Calculated properties

HSE06 gives SrCd₅Se₆ (C2/m) a computed VBM–CBM gap of 1.36 eV.

CAM-B3LYP gives β-PbO (Pbcm) (+1.6% uniaxial strain along [001], other dimensions held) a computed VBM–CBM gap of 5.88 eV. Measurements on unstrained PbO (massicot, Pbcm) find a band gap of 2.8 eV.

evGW0@r2SCAN gives CsYHgSe₃ (Cmcm) a computed VBM–CBM gap of 2.73 eV. In the lab, CsYHgSe3 (Cmcm) shows a band gap of 2.54 eV (orthorhombic, single crystal, (001) face, measured on (001) crystal face).

AM05 predicts that Ta₂V₂Si₄As₃P (I4mm) has a computed VBM–CBM gap of 0.00 eV.

r²SCAN predicts that 2H-LiTaS2 (P63/mmc) (-1% uniaxial strain along [1-100]) has a computed VBM–CBM gap of 0.89 eV.

PBEsol predicts that Rb₃KIn₄As₄H₄ (R3m) has a computed VBM–CBM gap of 0.82 eV.

HSE06 predicts that Cs₂SiH₆ (Fm3̄m) (+2% uniaxial deformation along [001], cell otherwise fixed) has a computed VBM–CBM gap of 3.34 eV.

PBEsol predicts that Be₃Zn₂CdSe₃Te₃ (Cm) has a computed VBM–CBM gap of 1.00 eV.

r²SCAN predicts that TlInSe (C2/m) ((001) in-plane biaxial strain of +1.5%, no out-of-plane cell relaxation) has a computed VBM–CBM gap of 0.00 eV.

LDA gives BaCu3O4 (Cmmm) (+2.25% uniaxial strain along [001], other dimensions held) (remark: doubtful) a computed VBM–CBM gap of 0.00 eV.

LDA predicts that Hf₄MoGa (P4/mcc) has a computed VBM–CBM gap of 0.00 eV.

HSE12 predicts that TaPt₆Pb (Amm2) (-0.5% equibiaxial strain in (100)) has a computed VBM–CBM gap of 0.00 eV.

PBEsol+D3(BJ) gives HgI (I4/mmm) (1 GPa) a computed VBM–CBM gap of 1.34 eV. When HgI (I4/mmm) is measured, the band gap is 2.37 eV (at 300 K, by optical absorption, on a single crystal).

PBEsol predicts that CdSnO3 (R32) (on the lattice of ZnSnO3) has a computed VBM–CBM gap of 0.92 eV. In experiments on unstrained CdSnO3 (perovskite), the band gap is 3.0 eV.

HSE06 gives HfTiN₂H₂ (P4mm) a computed VBM–CBM gap of 0.00 eV.

HSE06 gives CoNi₃Si₄ (R3) (+3% equibiaxial strain in (112̄0)) a computed VBM–CBM gap of 0.00 eV.

PBEsol predicts that Mg₂Be₂Zn₃S₇ (Cm) has a computed VBM–CBM gap of 2.90 eV.

r2SCAN+rVV10 predicts that ZnP₂ (R3m) (fixed HgP₂ cell) has a computed VBM–CBM gap of 0.40 eV. As measured, unstrained ZnP2 (P41212) has a band gap of 2.18 eV (single crystal, 293 K).

HSE06 predicts that Mg4Ag4Bi3Sb (I4mm) has a computed VBM–CBM gap of 0.00 eV.

HSE06 gives Zr₂S (P6₃/mmc) (5 GPa) a computed VBM–CBM gap of 0.00 eV.

rev-vdW-DF2 gives YFeI (P3̄m1) a computed VBM–CBM gap of 0.00 eV.

HSE06@PBE gives SnGeSi₄N₈ (Pm) (+1% uniaxial deformation along [100], cell otherwise fixed) a computed VBM–CBM gap of 4.20 eV.

r²SCAN gives CuPt-ordered InAs₀.₅Sb₀.₅ (2 GPa) a computed VBM–CBM gap of 0.00 eV. Experiment gives InAs0.5Sb0.5 (alloy, zinc blende, F-43m) a band gap of 0.11 eV (film, 5 K, magneto-infrared transmission).

HSE12 gives C₆H₁₀S₆ (C2) (6 GPa) a computed VBM–CBM gap of 2.78 eV.